DFT results

We ran PBEsol on tetrataenite (NiFe) and found that its V/N is 10.8 Å^3/atom. Experiment gives it a volume of 11.49 Å³/atom (diffraction).